Simulation summary

crystal & space group & case & method & remark & result & experimental value \\
\hline
chalcopyrite ZnGeP$_2$ & I-42d & +1.5% [001] uniaxial strain, lateral dimensions fixed & HSE06@PBE & - & theoretical bandgap energy 1.89 eV & unstrained ZnGeP2 (I-42d): band gap = 2.0 eV (single crystal, absorption edge and electroreflectance) \\
ordered Hf$_{0.5}$Zr$_{0.5}$O$_2$ & I4$_1$/a & - & DFT-PBE & - & mean atomic volume 11.4 Å³ per atom & - \\
Ti$_2$SiO$_6$ & C2 & uniaxial strain ∥ [001]: -1% & MACE-MPA-0 (machine-learned potential) & - & mean atomic volume 17.1 Å³ per atom & - \\
pyrite-type SiO$_2$ & Pa-3 & 8 GPa & PBE+D3 & - & theoretical lowest direct bandgap 4.234 eV & SiO2 (P42/mnm) at ambient pressure: optical gap = 8.75 eV (single crystal, 290 K, optical absorption threshold) \\
SnO2 & P42/mnm & on the lattice of PbO2 & DFT-PBE & without LO-TO splitting & ω$_{max}$(Γ) 536 cm-1 & unstrained SnO2 (rutile, P42/mnm): highest zone-centre phonon = 782 cm⁻¹ (single crystal, B2g) \\
ZrHf$_2$SSe$_5$ & P3m1 & uniaxial strain ∥ [0001]: -0.5% & rVV10 & - & mean atomic volume 25.2 Å³ per atom & - \\
W$_2$In$_2$BC & Amm2 & - & DFT-PBE & doubtful: it includes the strain energy of another functional's geometry & ΔH$_f$ 0.38 eV atom⁻¹ & - \\
Mg$_3$P$_2$ & P-3m1 & - & DFT-PBEsol & - & low-frequency dielectric constant 21.0 & - \\